compound & symmetry & system & method & calculated energy gap [eV] & expt. \\
\hline
zinc-blende GaP & F-43m & - & GLLB-SC & 2.53 & band gap = 2.25 eV (zincblende, indirect) \\
hexagonal La2O3 & No. 164 & ε_biax = -1.2% in the (0001) plane & HSE06@PBE & 5.80 & unstrained La2O3 (P-3m1): band gap = 5.5 eV \\
GaAl2N3 & No. 139 & uniaxial strain ∥ [100]: +1% & HSE06@PBE & 3.88 & GaAl2N3 (alloy, P63mc): band gap = 4.87 eV (film, optical transmittance and reflectance) \\
BeO & No. 136 & - & revPBE+D3 & 7.35 & BeO (P63mc): band gap = 10.59 eV (ground-state structure, not zinc-blende; at Γ) \\
cubic CaF2 & - & - & PW91 & 7.45 & band gap = 12.0 eV (approximate value) \\
Ag & - & - & r2SCAN+D4 & 0.00 & band gap = 0 eV (a metal, no gap) \\
PbHg2 & No. 191 & - & PBEsol & 0.00 & - \\
zinc-blende AlAs & F-43m & +4.5% uniaxial strain along [001], other dimensions held & GW (G0W0 from PBE) & 1.91 & unstrained AlAs (cubic, F-43m): band gap = 2.16 eV (indirect) \\
ordered Si0.5Ge0.5 & No. 187 & - & HSE06@PBE & 0.89 & Si0.5Ge0.5 (alloy, amorphous): optical gap = 1.43 eV (film, hydrogenated a-Si,Ge:H, about 50 at.% Ge, magnetron sputtered, Tauc plot) \\
ScAl2N3 & No. 119 & uniaxial strain ∥ [110]: -0.5% & optB88-vdW & 2.53 & - \\
wurtzite SiC & - & P = 1.5 GPa & HSE03 & 2.96 & SiC (2H, P63mc) at ambient pressure: band gap = 3.3 eV \\
ScInN2 & P4/nmm & - & HSE06 & 1.55 & - \\
delta-HfN & - & +2.4% biaxial strain parallel to (110), zero out-of-plane strain & PBEsol & 0.00 & unstrained HfN (Fm-3m): band gap = 0 eV (a metal, no gap) \\
MgS2 & No. 205 & - & HSE06@PBE & 3.53 & - \\
orthorhombic SiS2 & Ibam & +2.4% uniaxial strain along [100] & LDA & 2.37 & - \\
B2 CoAl & - & - & PW91 & 0.00 & band gap = 0 eV (metallic, no gap) \\